{"compound": "Ga3P2As", "space_group": "C222", "method": "r2SCAN", "remark": "without LO-TO splitting", "highest zone-center phonon frequency [cm-1]": 372}
{"compound": "Ga2SeTe2", "space_group": "No. 9", "system": "-1.5% biaxial (010) strain at constant perpendicular cell length", "method": "LDA", "calculated band gap [eV]": 0.98, "expt.": "unstrained Ga2SeTe2 (defect zincblende, vacancies without long-range order, F-43m): band gap = 1.27 eV (optical transmission and reflectance)"}